Computed values

PBE gives CdSeO₄ (Pmn2₁) a ρ_calc of 4.877 g/cm³, an avg. NN distance rNN of 1.777 Å, a lattice constant a of 6.649 Å, a b lattice parameter of 5.109 Å, a c lattice constant of 5.119 Å and a mean separation ⟨d⟩ between selenium and its 4 closest neighbors of 1.680 Å. PBE predicts that MgCo₂O₄ (Fd3̄m) has a ρ_calc of 5.035 g/cm³, an avg. NN distance rNN of 1.936 Å, a lattice constant a of 8.163 Å and a mean separation ⟨d⟩ between magnesium and its 4 closest neighbors of 1.971 Å. In experiments on it, a = 8.11 Å (spinel). PBEsol gives low-cristobalite AlPO₄ (C222₁) a ρ_calc of 2.218 g/cm³, an avg. NN distance rNN of 1.569 Å, a lattice constant a of 7.170 Å, a b lattice parameter of 7.183 Å, a c lattice constant of 7.091 Å and a mean separation ⟨d⟩ between aluminum and its 4 closest neighbors of 1.743 Å. In experiments on it, the density is 2.28 g/cm³ (orthorhombic (pseudotetragonal), calculated from X-ray cell) and a = 7.103, b = 7.096, c = 7.011 Å (orthorhombic alpha-cristobalite type, C2221 setting, powder XRD, on the paper's own axes). PBE gives ordered Ge₀.₂₅Sn₀.₇₅O₂ (Immm) a ρ_calc of 6.472 g/cm³, an avg. NN distance rNN of 1.992 Å, a lattice constant a of 6.320 Å, a b lattice parameter of 6.715 Å, a c lattice constant of 6.732 Å and a mean separation ⟨d⟩ between tin and its 6 closest neighbors of 2.083 Å. r2SCAN gives Hf₂Zr₂TaNbN₆ (Amm2) a ρ_calc of 10.82 g/cm³, an avg. NN distance rNN of 2.208 Å, a lattice constant a of 4.499 Å, a b lattice parameter of 4.499 Å, a c lattice constant of 13.61 Å and a mean separation ⟨d⟩ between niobium and its 6 closest neighbors of 2.278 Å. r2SCAN predicts that TaVNb₂O₁₀ (Cm) has a ρ_calc of 5.167 g/cm³, an avg. NN distance rNN of 1.855 Å, a lattice constant a of 7.622 Å, a b lattice parameter of 7.533 Å, a c lattice constant of 6.799 Å and an angle between the a and c axes of the conventional cell of 108.0 °. PBE predicts that Cd2Zn2PbGeO8 (Pmm2) has a ρ_calc of 6.901 g/cm³, an avg. NN distance rNN of 2.030 Å, a lattice constant a of 3.283 Å, a b lattice parameter of 6.265 Å, a c lattice constant of 8.932 Å and a mean separation ⟨d⟩ between lead and its 6 closest neighbors of 2.224 Å. r2SCAN gives Mg₅ZnS₂Se₃Te (Pm) a ρ_calc of 3.348 g/cm³, an avg. NN distance rNN of 2.486 Å, a lattice constant a of 7.215 Å, a b lattice parameter of 4.156 Å, a c lattice constant of 10.18 Å and an angle between the a and c axes of the conventional cell of 90.21 °. PBEsol predicts that Cs₂AgBiI₅Br (I4mm) has a ρ_calc of 5.221 g/cm³, an avg. NN distance rNN of 3.131 Å, a lattice constant a of 8.432 Å, a c lattice constant of 11.60 Å, a mean separation ⟨d⟩ between bromine and its 2 closest neighbors of 2.816 Å and a mean separation ⟨d⟩ between iodine and its 2 closest neighbors of 2.983 Å. PBE gives GaAl₅P₆ (Pmm2) a ρ_calc of 2.590 g/cm³, an avg. NN distance rNN of 2.383 Å, a lattice constant a of 3.895 Å, a b lattice parameter of 11.69 Å, a c lattice constant of 5.501 Å and a mean separation ⟨d⟩ between phosphorus and its 4 closest neighbors of 2.384 Å. r2SCAN predicts that ordered Zn₀.₇₅Cd₀.₂₅O (Pm3̄m) has a ρ_calc of 7.223 g/cm³, an avg. NN distance rNN of 2.204 Å, a lattice constant a of 4.408 Å, a mean separation ⟨d⟩ between cadmium and its 6 closest neighbors of 2.204 Å and a mean separation ⟨d⟩ between zinc and its 6 closest neighbors of 2.204 Å. r2SCAN predicts that Sn2GeSi3N8 (Pm) has a ρ_calc of 4.765 g/cm³, an avg. NN distance rNN of 1.785 Å, a lattice constant a of 7.997 Å, a b lattice parameter of 3.097 Å, a c lattice constant of 8.094 Å and an angle between the a and c axes of the conventional cell of 118.3 °.